First-principles data

DFT (PBE) run on IrRuCr₆N₂ (P4/mmm), biaxial ε_∥ = +1%, (001) plane finished: lattice parameter a = 3.846 angstrom, c-axis length = 7.575 angstrom, mass per unit volume = 9.384 g/cm3, nearest-neighbor distance averaged over all atoms = 2.066 angstrom, shortest bond length from Ir to its first coordination sphere = 2.701 angstrom, longest Ir bond length in the first coordination shell = 2.720 angstrom
DFT (PBE) run on cubic Pb₂MgTeO₆ finished: lattice parameter a = 8.073 angstrom, mass per unit volume = 8.361 g/cm3, nearest-neighbor distance averaged over all atoms = 2.142 angstrom, shortest bond length from Pb to its first coordination sphere = 2.855 angstrom, longest Pb bond length in the first coordination shell = 2.855 angstrom [lab value: a = 7.984 Å (cubic)]
DFT (PBEsol) run on HfTaN2 (P-6m2) (remark: without LO-TO splitting) finished: ω_max(Γ) = 665 cm^-1
SevenNet-0 (machine-learned potential) run on Ge2SSeTe2 (C2/m) (remark: doubtful: it relaxed to a cell whose proportions differ from the given one's by over 8%) finished: wavenumber of the lowest-lying optical phonon at the Brillouin zone centre (negative if imaginary) = 20.73 cm^-1
MACE-MPA-0 (machine-learned potential) run on NiCo₂Si₆ (I4/mmm), -2% [100] uniaxial strain finished: E_strained − E_unstrained = 3.096 meV/atom, uniaxial tensile stress (negative in compression) = -3.708 GPa
DFT (PBE) run on Si₄CGe₃ (Pm), +2.4% [001] uniaxial strain finished: mean atomic volume = 19 Å3/atom
DFT (PBE) run on LiFeF4 (I41/amd), at 7.5 GPa (remark: not the ground state; doubtful) finished: m_h* (harmonic average over directions) = 2.323 m₀
DFT-LDA run on TiGeSi (F222) finished: DOS near E_F (about ±0.2 eV) = 0.363 states/eV per atom
DFT-LDA run on GaB5As6 (Pmm2), -3% uniaxial strain along [001] finished: mean atomic volume = 14 Å3/atom
revTPSS run on Ir₃VZr₂Si₃ (Amm2) finished: magnetic moment per atom = 0.2 μ_B/atom
rev-vdW-DF2 run on BiFeO3 (P4mm), +1.6% biaxial strain in the (001) plane finished: mean atomic volume = 13 Å3/atom [lab value: unstrained BiFeO3 (R3c): volume 12.48 Å³/atom (diffraction)]
revPBE run on SnIn₂Bi₃Au₃ (P3m1), biaxial ε_∥ = +3%, (0001) plane finished: computed electronic band gap = 0.0 eV
HSE06@PBE run on Mg₄SSe₃ (Pm), -3.6% [001] uniaxial strain finished: computed electronic band gap = 3.6 eV
rev-vdW-DF2 run on CsGeBrI2 (P4/mmm) finished: m_e* = 0.08 m₀
DFT (PBE) run on Na2BiSbO6 (R3), +1% biaxial strain in the (0001) plane finished: m_e* = 0.42 m₀
r2SCAN meta-GGA run on MoWS₂Te₂, nanosheet, biaxial strain ε_∥ = +2% finished: E_vac − E_VBM = 5.3 eV
SevenNet-0 (machine-learned potential) run on MnLiAgS₂ (I-4m2) (remark: not the ground state) finished: mean atomic volume = 18 Å3/atom
LDA (VWN) run on BiRuSc₂O₆ (R3), biaxial ε_∥ = +1.5%, (0001) plane finished: DOS near E_F (about ±0.2 eV) = 0.508 states/eV per atom, spin polarisation near the Fermi level = -92.67 %, maximum local spin moment = 0.673 μB
DFT (PBEsol) run on Hf₃CN₂ (P-3m1), (0001) plane strained biaxially by +1.6%, remaining dimensions unchanged finished: DOS near E_F (about ±0.2 eV) = 0.280 states/eV per atom
DFT-LDA run on PdCrOSe (Pm), -1.5% [100] uniaxial strain finished: mean atomic volume = 13 Å3/atom
SevenNet-0 (machine-learned potential) run on BaNi2P2O8 (R-3), +1% biaxial strain in the (10-10) plane finished: E_strained − E_unstrained = 0.869 meV/atom, average in-plane normal stress (+ tensile, − compressive) = 1.103 GPa
CHGNet 0.3.0 (machine-learned potential) run on GaInS₂, nanosheet, biaxial strain ε_∥ = -1.5% finished: E_strained − E_unstrained = 1.575 meV/atom, mean normal membrane stress (tension positive) = -0.513 N/m
PBEsol+D3 run on Zn₄GeSiO₈ (I-4), +1% [110] uniaxial strain finished: m_e* = 0.28 m₀
r2SCAN+rVV10 run on Ti₂LaKO₆ (Amm2), under +1.2% shear between [001] and [100] finished: m_e* = 1.01 m₀
PBE+D3(BJ) run on SnSSe (Cm), biaxial ε_∥ = +0.8%, (001) plane finished: m_h* (harmonic average over directions) = 0.653 m₀, E_strained − E_unstrained = 1.181 meV/atom, average in-plane normal stress (+ tensile, − compressive) = 0.985 GPa
DFT (PBE) run on AlGa₃O₆ (R3) finished: computed electronic band gap = 3.0 eV [lab value: Al0.5Ga1.5O3 (alloy, monoclinic beta, C2/m): band gap 5.15 eV (film, XPS energy loss onset)]
PBE+D3(BJ) run on zirconium tetrachloride (ZrCl₄) (P2/c), biaxial ε_∥ = +1.2%, (010) plane (remark: without LO-TO splitting) finished: ω_max(Γ) = 395 cm^-1
DFT (PBEsol) run on Zr₃SrBa₂O₉ (Cmmm) finished: computed electronic band gap = 3.2 eV
r2SCAN meta-GGA run on TaNbMo2Co8 (P3m1), +2% uniaxial strain along [1-100], other dimensions held (remark: doubtful) finished: magnetic moment per atom = 1.2 μ_B/atom
DFT (PBEsol) run on RuCoAl (Cmcm), +2% biaxial strain in the (001) plane finished: lattice parameter a = 4.261 angstrom, b lattice parameter = 8.639 angstrom, c-axis length = 4.187 angstrom, mass per unit volume = 8.058 g/cm3, nearest-neighbor distance averaged over all atoms = 2.438 angstrom, shortest bond length from Ru to its first coordination sphere = 2.461 angstrom
DFT-LDA run on Mn6In2CN (P4/mmm), -1.5% biaxial strain in the (001) plane finished: DOS near E_F (about ±0.2 eV) = 0.869 states/eV per atom, spin polarisation near the Fermi level = -28.25 %, maximum local spin moment = 1.224 μB
PBE0@PBE run on tin(II) bromide (SnBr₂) (Pnma) finished: computed electronic band gap = 4.1 eV [lab value: band gap 3.4 eV]